Formula  Space group  Case  experiment  Functional  Remark  Result
indium monoselenide  -  2D sheet, uniaxial strain of -1.6% in the sheet plane, transverse to the shortest primitive vector  -  PBE+D3(BJ)  -  calculated lowest direct band-gap energy E_dir 1.520 eV
β-germanium nitride  -  +2% [0001] uniaxial strain, lateral dimensions fixed  -  PBE  -  calculated VBM–CBM gap 1.65 eV
MoS4V  P-6m2  at p = 1.5 GPa  -  rev-vdW-DF2  -  cell volume per atom 16.9 Å³ per atom
AlGaSb2  P-4m2  +3% [110] uniaxial strain, lateral dimensions fixed  -  LDA  -  energy relative to the unstrained structure 6.815 meV per atom; tension-positive uniaxial stress 2.549 GPa
BiCl6K2Tl  Fm-3m  -  -  PET-OMAD-S (machine-learned potential)  -  cell volume per atom 35.6 Å³ per atom
B2 nitinol  -  at p = 9 GPa  TiNi (P21/m) at ambient pressure: volume = 13.70 Å³/atom (diffraction)  PET-MAD-S 1.6 (machine-learned potential)  -  cell volume per atom 12.6 Å³ per atom
Mo3NbSe8  P-6m2  -  -  GFN1-xTB (tight binding)  -  cell volume per atom 19.4 Å³ per atom
CrO6Os  P4/mbm  -  -  r2SCAN  -  length of lattice vector a 5.091 angstrom; c 7.337 angstrom; theoretical density 5.907 g/cc; average nearest-neighbor distance ⟨d_NN⟩ 1.829 angstrom
27R-silicon carbide  R3m  +1.5% strain applied along the [0001] axis  unstrained SiC (27-layer polytype, R3m): volume = 10.34 Å³/atom (diffraction)  MACE-MPA-0 (machine-learned potential)  -  cell volume per atom 10.7 Å³ per atom
FeO12Pb4RuTa2  I4/mmm  -2% strain applied along the [100] axis  -  PBEsol  -  DOS near E_F (about ±0.4 eV) 0.181 states/eV per atom; spin polarization near the Fermi level -61.34 %; highest spin moment of any atom 3.486 μ_B; energy relative to the unstrained structure 3.132 meV per atom; tension-positive uniaxial stress -4.013 GPa
Mg2Se3Sn  P-3m1  -  -  SevenNet-0 (machine-learned potential)  -  cell volume per atom 23.4 Å³ per atom
MoCoSi4  P4/mmm  -  -  SevenNet-l3i5 (machine-learned potential)  without LO-TO splitting  highest optical phonon frequency at Γ 414 cm^-1
zinc-blende AlAs  F-43m  -1% biaxial strain in the (001) plane  unstrained AlAs (F-43m): electron mass = 0.34 m_e (300 K, density-of-states, per valley)  PBE  -  effective mass of electrons 0.32 m_e
Ge3Si5  Amm2  -0.8% strain applied along the [010] axis  -  r2SCAN  without LO-TO splitting  highest optical phonon frequency at Γ 485 cm^-1
HfZr3Se8  P-4m2  at 1 GPa  -  PBE0@PBE  doubtful: the step to a band edge, which was taken from another method's bands, may not hold here  calculated VBM–CBM gap 1.71 eV
MoSe4Sn  P-3m1  at p = 3 GPa  -  PBE+D3(BJ)  -  dilatation ΔV/V -5.387 %
InGaN2  R3m  -  -  revPBE+D3(BJ)  -  lowest ω_opt(Γ) (< 0 if imaginary) 96.10 cm^-1
Ag6SbSn  Pmm2  (001) biaxial strain, ε_∥ = +3%, ε_⊥ = 0  -  PBEsol  -  DOS near E_F (about ±0.2 eV) 0.259 states/eV per atom; mean in-plane stress σ_∥ (positive = tensile) 5.458 GPa
aluminum nitride  P-6m2  -  AlN (P63mc): shear modulus = 131 GPa, Young's modulus = 310 GPa (ceramic, 99.8% purity)  rev-vdW-DF2  -  G_H 49.41 GPa; E_VRH 128.0 GPa; elastic modulus C11 395.7 GPa; elastic modulus C12 273.9 GPa; elastic modulus C13 32.68 GPa
GaNb2Ni3  P63/mmc  -  -  PBE  -  total magnetic moment per atom 0.00 μ_B/atom
cubic perovskite strontium titanate  -  -  smallest direct gap = 3.75 eV (cubic perovskite, Γ-Γ)  r2SCAN  -  calculated lowest direct band-gap energy E_dir 2.594 eV
InN3ScY  I4mm  -  -  HSE03  -  calculated lowest direct band-gap energy E_dir 1.539 eV
CrFe4B2Si  I4/mcm  -  -  PBEsol  -  length of lattice vector a 5.517 angstrom; c 10.04 angstrom; theoretical density 7.066 g/cc; average nearest-neighbor distance ⟨d_NN⟩ 2.093 angstrom; shortest Fe nearest-neighbour distance 2.106 angstrom; maximum distance from Fe to its first-shell neighbors 2.143 angstrom
NbSi2Ta  P4/mmm  -  -  PET-MAD-S 1.6 (machine-learned potential)  without LO-TO splitting  highest optical phonon frequency at Γ 386 cm^-1
Si5Sn  P3m1  -  -  PBE  -  theoretical density 3.151 g/cc; average nearest-neighbor distance ⟨d_NN⟩ 2.401 angstrom; length of lattice vector a 4.001 angstrom; c 9.850 angstrom; Sn-site bond length averaged over the 4 nearest neighbours 2.550 angstrom
palladium monosilicide  P213  -  -  PBEsol  -  DOS near E_F (about ±0.2 eV) 0.321 states/eV per atom
Ba2BiTaO6  R-3  +0.8% biaxial strain in the (10-10) plane  -  PET-OMAD-S+D3(BJ) (machine-learned potential)  doubtful: the cells may differ in a second way, such as a distortion that only some of them made, so their differences needn't come from the stated change  energy relative to the unstrained structure -0.583 meV per atom; mean in-plane stress σ_∥ (positive = tensile) 0.428 GPa
Cu2Ni2Rh  I4/mmm  -  -  PBEsol  -  DOS near E_F (about ±0.2 eV) 1.431 states/eV per atom; spin polarization near the Fermi level -52.73 %; highest spin moment of any atom 0.575 μ_B
Co6TaW  P-6m2  biaxially strained by -3.6% in the (11-20) plane  -  MACE-MPA-0 (machine-learned potential)  -  energy relative to the unstrained structure 42.77 meV per atom; mean in-plane stress σ_∥ (positive = tensile) -15.37 GPa
vanadium diselenide  P-3m1  -  -  LDA  -  cell volume per atom 18.1 Å³ per atom
NaLiCu2Se2  P4mm  +1.5% uniaxial strain along [001]  -  MACE-MPA-0 (machine-learned potential)  -  energy relative to the unstrained structure 0.246 meV per atom; tension-positive uniaxial stress 0.266 GPa
C2ClSc3  P-3m1  -  -  rSCAN  -  effective mass of electrons 0.41 m_e